DFT results

- In2PbS4 (Pnma): r2SCAN volume 22.6 Å³ per atom [expt.: volume = 22.13 Å³/atom (diffraction)]
- LuAgP2S6 (P-31c): HSE06+D3 volume 21.0 Å³ per atom
- trigonal magnesium antimonide: r2SCAN volume 26.2 Å³ per atom [expt.: volume = 26.18 Å³/atom (diffraction)]
- Sc3As2Te (P63/mmc): r2SCAN volume 22.0 Å³ per atom
- InBiO2 (R-3m): r2SCAN+rVV10 volume 16.6 Å³ per atom
- HfPd2S6 (P-3m1): r2SCAN+rVV10 volume 20.6 Å³ per atom
- SnBeCu2Te4 (I-4): r2SCAN+rVV10 volume 26.6 Å³ per atom
- NaAgSbAs (Pna21): HSE06 volume 25.3 Å³ per atom
- ScGeTe (P4/nmm): r2SCAN volume 22.3 Å³ per atom
- SnY2Te4 (P4/mmm): r2SCAN+rVV10 volume 33.5 Å³ per atom
- BaLaTaVO6 (Pc): r2SCAN+U volume 13.3 Å³ per atom
- chalcopyrite CdSnAs2 (I-42d): HSE06+D3 volume 27.1 Å³ per atom
- GaBP2 (I-42d): r2SCAN volume 15.5 Å³ per atom
- KBiNb4O4F16 (Pnn2): r2SCANh volume 16.8 Å³ per atom
- B21O24N5 (R32): HSE06 volume 18.3 Å³ per atom
- InZnCu5Zr3 (R3m): r2SCAN volume 15.9 Å³ per atom
- Pt2Te3 (R-3m): r2SCAN+D4 volume 24.1 Å³ per atom [expt.: volume = 23.54 Å³/atom (diffraction)]
- LiSbO2 (C2/c): r2SCAN volume 16.0 Å³ per atom
- OF6C (Cmc21): HSE06+D3 volume 16.2 Å³ per atom
- Th2BiLa2O3NTe (Pm): HSE06 volume 22.0 Å³ per atom
- VSrO3 (C2221): r2SCAN volume 11.9 Å³ per atom [expt.: VSrO3 (Pm-3m): volume = 11.32 Å³/atom (diffraction)]
- TiPd2O6 (C2/m): r2SCAN volume 14.7 Å³ per atom
- HgCdTe2 (P3m1): r2SCAN volume 35.4 Å³ per atom
- patronite vanadium tetrasulfide: r2SCAN volume 22.7 Å³ per atom [expt.: volume = 20.99 Å³/atom (diffraction)]